Computed values

wurtzite CdS, point defect As(S), -0.8% equibiaxial strain parallel to (0001), As doping level 25% | PBE | a-axis length: 4.167 angstrom | unit-cell edge length c: 7.131 angstrom | average distance from the dopant site to its 4 nearest neighbors: 2.689 angstrom | change in average atomic volume: 3.607 %
BaNi₂As₂ (001) surface [C2/m, No. 12], 11.8 Å thick layer | SevenNet-l3i5 (machine-learned potential) | surface energy σ: 0.62 J m-2
HfNbC₂ [R-3m, No. 166] | PBE | average volume per atom: 11.9 Å^3/atom
Ga₃P₂Sb (010) surface [Imm2, No. 44], 6.1 Å thick layer | PBEsol | work function Φ: 4.64 eV
CaRu₂Ge₂ [I4/mmm, No. 139], neutral point defect V(Ge), 25-atom cell, μ_i = μ_i(pure element) | PET-OMat-S (machine-learned potential) | formation energy E_f: 3.82 eV
TiGeSi₂N₄O₂ [P1, No. 1] | SevenNet-l3i5 (machine-learned potential) | compression modulus: 94 GPa
Th2Cu, (101) film, about 9 Å thick, with Zn for the outermost Cu | r2SCAN | work function Φ: 3.29 eV
M'-YTaO₄ [P2/c, No. 13], neutral point defect V(O) (3-fold site), supercell size: 24 atoms | PBEsol | theoretical largest gap near E_F: 2.701 eV | theoretical gap between the highest occupied and lowest unoccupied levels: 1.030 eV [expt.: YTaO4 (P2/c): optical gap 5.1 eV (at an unstated temperature, from absorption and luminescence, on a powder)]